GGA-PBEsol gives La3SbSe3 (space group R3c) a net magnetization of 0.00 μB per atom.
r²SCAN gives VCr2B2C (space group Cmmm) a density of 6.08 g/cc, a decomposition energy (negative if stable) of 13 meV per atom, an E_coh of 5.75 eV/atom and a density of states at the Fermi energy of 0.44 per eV per atom.
GGA-PBE gives LiSrAuGe (space group P3m1) a density of 6.21 g/cc, a decomposition energy (negative if stable) of 318 meV per atom, an E_coh of 2.79 eV/atom and a density of states at the Fermi energy of 0.42 per eV per atom.
a fit to the RPA's screening (on r2SCAN's bands) predicts that alpha-SnSe (space group Pnma) has a range-separation parameter μ of 1.19 Å⁻¹.
r²SCAN gives Cs2CuF6 (space group I4/mmm) (remark: the magnetic order is undecided) a largest local moment of 0.51 Bohr magnetons, a magnetic polarization J of 0.07 T and an energy by which FM order is favored over the best competing order of 0.0 meV per magnetic atom.
HSEsol predicts that CsAgCl3 (space group I4/mmm) (no spin) has a formation energy per atom of -1.18 eV/atom.
r²SCAN gives W4IrB4 (space group C2/m) a volume of 10.9 A^3/atom.
GGA-PBE predicts that TaNiB (space group Cmcm) has an elastic shear modulus of 153.7 GPa and a tensile modulus of 384 GPa.
r2SCANh predicts that CaCrO4 (space group I41/amd) has a computed E_gap of 3.48 eV.
r²SCAN gives La2MgAs2 (space group P4/mbm) a volume of 26.1 A^3/atom.
r²SCAN predicts that RbRu2O5F (space group I41md) has a maximum altermagnetic spin splitting of 0.29 eV, a mean altermagnetic band splitting of 0.060 eV and an energy by which the lowest altermagnetic ordering is favored over its best non-AM competitor of 116.0 meV per magnetic atom.
r2SCAN+D4 predicts that (SO2)(SOF2) (space group P1) has a net magnetization of 0.00 μB per atom.
r²SCAN predicts that MnFe2O4 (space group Pmma) (remark: the magnetic order is undecided) has a net magnetization of 0.58 μB per atom. When MnFe2O4 (Fd-3m) is measured, the saturation moment per atom is 0.714 μB (extrapolated to 0 K).
r²SCAN predicts that CsLuZn3Se5 (space group R3m) has a volume of 26.1 A^3/atom.
r2SCAN+U predicts that Rb2Ba2V3F12 (space group R-3m) has a formation energy per atom of -3.40 eV/atom.
r²SCAN gives La2Rh3Zn14 (space group R-3m) a volume of 16.3 A^3/atom.
r²SCAN predicts that Zr6Ta3Mo2C9 (space group I4/mmm) has a formation energy per atom of -0.81 eV/atom.
r²SCAN predicts that SrHgSbF (space group P4/nmm) has a density of 7.46 g/cc, a decomposition energy (negative if stable) of 76 meV per atom, an E_coh of 3.24 eV/atom and a density of states at the Fermi energy of 0.137 per eV per atom.
HSE06+D3 gives PbBi2Se4 (space group R-3m) a computed E_gap of 0.59 eV. Experiment gives it a band gap of 0.32 eV.
HSE predicts that KNi2F5 (space group C2/m) has a computed E_gap of 6.24 eV.
rev-vdW-DF2 gives AuCN (space group P6mm) a density of 7.27 g/cc and a decomposition energy (negative if stable) of 393 meV per atom. As measured, it has a density of 7.12 g/cm³ (298 K).
r²SCAN predicts that CrB-type SrGe has a density of 4.62 g/cc, a decomposition energy (negative if stable) of -48 meV per atom, an E_coh of 3.56 eV/atom and a density of states at the Fermi energy of 0.26 per eV per atom.
scattering in proportion to the density of states in r2SCAN with spin-orbit coupling predicts that Cs2CuSb (space group Cmcm) (temperature: 300, doping: 20) has a S (n-type, 10²⁰ cm⁻³, 300 K, τ ∝ 1/DOS) of -126 μV K⁻¹ and a thermopower at p = 10²⁰ cm⁻³ and T = 300 K with a scattering rate proportional to the density of states of 158 μV K⁻¹.
r²SCAN predicts that SiNH (space group Pca21) has a density of 2.01 g/cc, a decomposition energy (negative if stable) of 7 meV per atom and an E_coh of 4.67 eV/atom.
r2SCAN+U predicts that FeRuO4 (space group I41md) has a density of 5.81 g/cc.
r2SCAN+rVV10 predicts that B2H5Cl (space group P21) has a net magnetization of 0.00 μB per atom.
r²SCAN predicts that LaAsTe (space group Pnma) has a volume of 28.9 A^3/atom. When LaAsTe (Pnma) is measured, the volume is 28.05 Å³/atom (153 K, diffraction).
r2SCAN+rVV10 predicts that CuCoSc2O6 (space group R3) has a density of 5.07 g/cc, a decomposition energy (negative if stable) of 70 meV per atom and an E_coh of 5.87 eV/atom.
r²SCAN gives SrCrSb (space group Pnma) a formation energy per atom of -0.67 eV/atom.
GGA-PBE predicts that Ba(OH)2 (space group P212121) has a volume of 13.1 A^3/atom. As measured, Ba(OH)2 (P21/c) has a volume of 12.65 Å³/atom (10 K, diffraction).
r2SCAN+rVV10 gives MgCoB (space group P4/nmm) a volume of 11.4 A^3/atom.
r2SCAN+rVV10 predicts that CdSb (space group Fm-3m) has a volume of 26.3 A^3/atom. In experiments on CdSb (Pbca), the volume is 28.46 Å³/atom (diffraction).